- LaP3O9 in #20, start: r²SCAN: G0W0@r2SCAN min. E_g^dir (G0W0, r2SCAN start) 9.05 eV, lowest direct bandgap relative to the fundamental bandgap (one-shot GW from r2SCAN) 0.00 eV
- RbMnWBr6 in Pmma: r2SCAN+U+rVV10 density ρ 4.26 g/cm³
- KMgIr4ZnP2 in #123: r2SCAN ΔH_f -0.50 eV atom⁻¹
- Sn6As2Te3 in R-3m: rev-vdW-DF2 mean atomic volume 29.3 Å³/atom
- Ba3SrTa2O9 in P63/m: r2SCAN mean atomic volume 16.5 Å³/atom; vs measured: volume = 16.35 Å³/atom (diffraction)
- K2HgBr4 in #4: HSE06 theoretical direct gap E_g^dir 3.52 eV
- Th(TeO3)2 in #14: PBE0 magnetic moment 0.00 μB/atom
- Ra2AuP in #166: HSE06 theoretical direct gap E_g^dir 1.04 eV